Compound, Symmetry, System, lab value, Method, Cell volume per atom [Å³ per atom]
SnSi5C6, C2, at 20 GPa, -, PET-OMat-S (machine-learned potential), 10.4
tetragonal SnSi2, I4/mmm, -, -, PET-OMAD-S (machine-learned potential), 18.8
cubic Bi2O3, Fd-3m, -, Bi2O3 (P-421c): volume = 16.88 Å³/atom (diffraction), r2SCAN+D3(BJ), 17.5
HfSiC2, P3m1, -, -, DFT (PBEsol), 12.7